DFT results

With DFT (r2SCAN), we obtain for an atomically thin sheet of In$_{2}$SeS (in-plane strain: -1.2%, biaxial) a ΔE vs. the undeformed cell of 2.604 meV atom⁻¹ and an average in-plane stress σ$_{2D}$ (+ tensile, − compressive) of -1.016 N/m.

Calculations on orthorhombic potassium tetrafluoroferrate(III) [Cmcm, No. 63] with PBE+U yield a lattice parameter along the a axis of 3.982 angstrom, a cell length b of 12.46 angstrom and a unit-cell parameter c of 7.755 angstrom.

With PW91, we obtain for trigonal Bi$_{8}$Se$_{3}$S [P3m1, No. 156] (remark: doubtful: it includes the strain energy of another functional's geometry) a formation energy of -0.15 eV atom⁻¹.

With DFT-LDA, we obtain for B2 rhodium aluminide an incompressibility of 222 GPa.

Calculations on monoclinic Pb$_{2}$GeSi$_{5}$ [Cm, No. 8] with DFT (PBE) (remark: without LO-TO splitting) yield a top zone-centre optical mode of 407 1/cm.

Calculations on orthorhombic TiNbO$_{4}$ [Cmmm, No. 65] with DFT (r2SCAN) yield a D(E$_{F}$) of 0.598 states/eV per atom.

With MACE-MPA-0 (machine-learned potential), we obtain for rhombohedral InGa$_{3}$Sb$_{4}$ [R3m, No. 160] a C$_{44}$ of 19.79 GPa.

Calculations on rhombohedral BiRuO$_{3}$ [R3m, No. 160] with DFT (PBE) yield a magnetic moment of 0.07 μ_B/atom.

With SevenNet-l3i5 (machine-learned potential), we obtain for rhombohedral KLiNb$_{2}$O$_{6}$ [R32, No. 155] a formation energy of -2.38 eV atom⁻¹.

With DFT (PBE), we obtain for trigonal MgZnTe$_{2}$ [P3m1, No. 156] ((0001) plane strained biaxially by -1%) a ΔE vs. the undeformed cell of 1.541 meV atom⁻¹ and a ⟨σ$_{∥}$⟩ (tension positive) of -0.750 GPa.

Calculations on trigonal HgZn$_{2}$SeTe$_{2}$ [P3m1, No. 156] ((0001) plane strained biaxially by -3.6%) with PBEsol0 yield a theoretical electronic band gap of 0.62 eV.

With MACE-MPA-0 (machine-learned potential), we obtain for rock-salt potassium bromide [Fm$\bar{3}$m, No. 225] (P = 1 GPa) a volume of 35.4 Å³/atom. Experimentally, KBr (Fm-3m) at ambient pressure has a volume of 35.94 Å³/atom (diffraction).

Calculations on MoAg [Cmmm] with rSCAN yield a DOS within ~0.2 eV of E$_{F}$ of 0.650 states/eV per atom and a mean Fermi velocity ⟨v$_{F}$⟩ of 5.961 10⁵ m/s.

With LAK, we obtain for cubic TiMo [Pm$\bar{3}$m, No. 221] a volume of 16.5 Å³/atom.

With PET-MAD-S 1.6 (machine-learned potential), we obtain for R8 elemental tin an E − E(diamond structure) of 93.83 meV atom⁻¹.

Calculations on cubic Mo$_{2}$Co [Fm$\bar{3}$m, No. 225] (P = 16 GPa) with DFT (PBE) yield a DOS within ~0.2 eV of E$_{F}$ of 1.160 states/eV per atom.

With PBE0, we obtain for monoclinic zinc metavanadate [C2, No. 5] a theoretical lowest direct bandgap of 4.948 eV. Experiment gives ZnV2O6 (C2/m) a smallest direct gap of 2.6 eV (powder, diffuse reflectance).

With DFT (PBEsol), we obtain for MgCdZnS3 [P3m1] an average electron effective mass of 0.17 m₀.

With MACE-MPA-0 (machine-learned potential), we obtain for orthorhombic Hf$_{2}$ZrTiO$_{8}$ [Pmm2, No. 25] ((001) plane strained biaxially by +1%) a volume of 20.4 Å³/atom.

Calculations on cubic magnesium monoxide [Fm$\bar{3}$m, No. 225] ((111) plane strained biaxially by +1.5%) with DFT (r2SCAN) yield a mean clamped-ion dielectric constant of 3.018, a directionally averaged long-wavelength refractive index of 1.737 and a birefringence Δn (n$_{e}$ − n$_{o}$) of -0.008. In experiments on unstrained MgO (Fm-3m), the refractive index is 1.737 (polycrystal, at 587.6 nm, hot-pressed). In experiments on unstrained MgO (NaCl type, Fm-3m), the electronic permittivity is 3.

Calculations on orthorhombic KLiAgI$_{3}$ [Pmm2, No. 25] with HSE06@PBE yield a theoretical electronic band gap of 3.64 eV.

Calculations on orthorhombic InGa$_{2}$P$_{2}$As [Imm2, No. 44] (uniaxially strained by +1.2% along [100]) with DFT (PBE) yield a volume of 23.9 Å³/atom.

With DFT (r2SCAN), we obtain for orthorhombic AgAuSn$_{8}$ [C222, No. 21] a DOS within ~0.2 eV of E$_{F}$ of 0.424 states/eV per atom.

With DFT (PBEsol), we obtain for tetragonal In$_{2}$Al$_{5}$Sb$_{7}$ [I$\bar{4}$m2, No. 119] a formation energy of -0.09 eV atom⁻¹.

Calculations on rhombohedral In$_{6}$WO$_{12}$ [R$\bar{3}$, No. 148] with SevenNet-l3i5+D3(BJ) (machine-learned potential) yield a volume of 12.6 Å³/atom. As measured, it has a volume of 12.19 Å³/atom (diffraction).

With DFT (r2SCAN), we obtain for η-Hf3N2 [R-3m] (-1% biaxial strain in the (0001) plane) a lattice parameter along the a axis of 3.176 angstrom, a unit-cell parameter c of 23.45 angstrom, a volumetric mass density of 13.70 g/cm^3, a mean NN distance of 2.258 angstrom, a minimum distance from N to its nearest neighbors of 2.237 angstrom and a longest N bond length in the first coordination shell of 2.291 angstrom. In the lab, unstrained Hf3N2 (ε, R-3m) shows a = 3.206, c = 23.26 Å (X-ray powder diffraction).

Calculations on rhombohedral LaYGeI$_{2}$ [R3m, No. 160] ((0001) plane strained biaxially by +3%) with PET-OMAD-S+D3(BJ) (machine-learned potential) yield a ΔE vs. the undeformed cell of 9.526 meV atom⁻¹ and a ⟨σ$_{∥}$⟩ (tension positive) of 1.537 GPa.

With DFT (PBE), we obtain for monoclinic HfZrTi$_{2}$N$_{4}$ [Cm, No. 8] (uniaxially strained by +1.5% along [010]) a theoretical electronic band gap of 0.00 eV.

With MACE-MPA-0 (machine-learned potential), we obtain for monoclinic NaLa$_{2}$TaO$_{6}$ [P2$_{1}$/c, No. 14] a volume of 14.3 Å³/atom.

With SevenNet-l3i5 (machine-learned potential), we obtain for monoclinic Cd$_{4}$CuGaO$_{6}$ [P2/m, No. 10] (remark: without LO-TO splitting) a top zone-centre optical mode of 540 1/cm.

Calculations on tetragonal ScYN$_{2}$ [P4/mmm, No. 123] with DFT (PBE) yield an incompressibility of 174 GPa.

Calculations on orthorhombic Nb$_{7}$Mn$_{3}$Si$_{8}$ [Cmmm, No. 65] with DFT (PBE) yield a largest on-site spin moment of 2.680 μ_B.